Computed values

When Al5Ga2N7 [R3m] is calculated with DFT-LDA (remark: doubtful: it includes the strain energy of another functional's geometry), the formation energy is -1.5 eV per atom.
When a sheet of Se2W (keeping the WS2 lattice) is calculated with DFT-LDA, the electron affinity is 3.8 eV.
We ran DFT (PBEsol) on MgO7Zn6 [R3m] (under biaxial strain of +1% in the (0001) plane) and found that its strain normal to the (0001) plane is -0.838 %.
We ran DFT (PBE) on Cu5Ta [R-3c] and found that its volume is 13 Å³ per atom.
When GeO3Pb [Cm] is calculated with DFT-LDA, the lattice constant a is 13.62 Å, the lattice constant b is 2.962 Å, the lattice constant c is 7.236 Å, the density is 7.611 g/cm³, the mean distance to the nearest neighbour is 1.909 Å and the β of the conventional cell is 101.4 °. Measurements on GeO3Pb (phase not stated) find a density of 6.54 g/cm³ (single crystal).
When CsF6Rb2Sc [I4/m] (under biaxial strain of -2.4% in the (110) plane) is calculated with PET-MAD-S 1.6+D3(BJ) (machine-learned potential), the volume is 20 Å³ per atom.
When AlBN2 [P3m1] is calculated with r2SCAN meta-GGA, the theoretical smallest direct gap is 3.374 eV.
When SnBiSbSe4 [I-4m2] is calculated with PET-OMAD-S+D3(BJ) (machine-learned potential), the formation energy is -0.3 eV per atom.
When F5MnV [C2/c] is calculated with r2SCAN meta-GGA, the largest spin moment on one atom is 4.630 μB.
When IrAl3 [R-3m] is calculated with LDA (VWN), the density of states within about 0.2 eV of the Fermi level is 0.398 states/eV per atom and the mean Fermi velocity is 6.334 10⁵ m/s.
When Ag3Co3Fe2 [P4mm] (uniaxial strain ε = +2.4% along [100]) is calculated with DFT (PBE), the volume is 14 Å³ per atom.
When Co2PdSi6 [P-3m1] is calculated with r2SCAN meta-GGA (remark: doubtful: it includes the strain energy of another functional's geometry), the formation energy is -0.3 eV per atom.
We ran SevenNet-0 (machine-learned potential) on Ca2HfO6Ru [C2/m] and found that its formation energy is -2.6 eV per atom.
We ran GFN1-xTB (tight binding) on ordered In0.5Ga0.5As [P3m1] (+1.6% (0001) biaxial strain, out-of-plane dimension fixed) and found that its energy relative to the unstrained cell is 4.934 meV/atom and its mean in-plane stress, positive in tension is 1.888 GPa.
When S4SnTa [P2/m] (keeping the TaPtS4 lattice) is calculated with r2SCAN+rVV10, the density of states within about 0.2 eV of the Fermi level is 0.367 states/eV per atom.
We ran DFT (PBEsol) on ZrCr2MoN4 [P3m1] (P3m1 order with 12% unlike pairs) (remark: not the ground state; doubtful: the run may have ended in a false, metastable or unconverged electronic or spin state) and found that its density of states within about 0.4 eV of the Fermi level is 0.587 states/eV per atom.
We ran DFT (PBE) on Al2InP3 [P3m1] and found that its volume is 23 Å³ per atom.
We ran PET-MAD-S 1.6 (machine-learned potential) on Si2Ta2TiZr [Amm2] (remark: without LO-TO splitting) and found that its highest zone-center phonon frequency is 383 cm⁻¹.
We ran DFT (PBE) on GePb5Si2 [Cm] and found that its theoretical band gap is 0.0 eV.
We ran DFT-LDA on O4TiV [I-4m2] (Imm2 starting structure) and found that its volume is 11 Å³ per atom.
When rutile O2Sn [P42/mnm] is calculated with AM05, the volume is 13 Å³ per atom. Experimentally, it has a volume of 11.92 Å³/atom (diffraction).
We ran r2SCAN+rVV10 on Co3Pt2 [C2/m] and found that its theoretical band gap is 0.0 eV.
We ran PBE+D3(BJ) on HfS2Se2Sn [P3m1] (under biaxial strain of -1.5% in the (0001) plane) and found that its mean electron effective mass is 0.46 electron masses.
We ran GFN1-xTB (tight binding) on C3Si6Sn [Cm] (under +5.4% shear between [100] and [010]) and found that its density of states within about 0.2 eV of the Fermi level is 0.251 states/eV per atom.
When chalcopyrite CuGaSe2 [I-42d] is calculated with PET-OMAD-S (machine-learned potential), the volume is 21 Å³ per atom. In the lab, CuGaSe2 (I-42d) shows a volume of 21.76 Å³/atom (293 K, diffraction).
We ran DFT-LDA on cubic AlP and found that its Poisson's ratio (Hill average) is 0.265, its Vickers hardness (empirical estimate) is 7.452 GPa, its longitudinal speed of sound in a polycrystal is 8.014 km/s, its transverse speed of sound in a polycrystal is 4.529 km/s and its elastic Debye temperature is 552.5 K. Experimentally, it has a Vickers hardness of 9.4 GPa (zincblende) and a Debye temperature of 687 K (300 K).
When a sheet of BiIn3Se3Te3 is calculated with HSE06@PBE (remark: doubtful), the ionization potential is 5.8 eV.
When ZrSiC2 [P3m1] (-1% biaxial strain in the (0001) plane) is calculated with DFT (PBE), the volume is 13 Å³ per atom.
We ran SevenNet-0 (machine-learned potential) on Mg4O8SiSn [F-43m] (under biaxial strain of -1.6% in the (001) plane) and found that its volume is 11 Å³ per atom.
We ran PET-OMAD-S (machine-learned potential) on Al2B4N5Sb [P-3m1] (remark: doubtful: it includes the strain energy of another functional's geometry) and found that its formation energy is -0.1 eV per atom.
When L10 CuNi is calculated with r2SCAN meta-GGA, the lowest optical phonon at the zone centre (negative if imaginary) is 196.7 cm⁻¹.
When B2Br8LiNa [Amm2] is calculated with PET-MAD-S 1.6 (machine-learned potential) (remark: without LO-TO splitting), the highest zone-center phonon frequency is 602 cm⁻¹.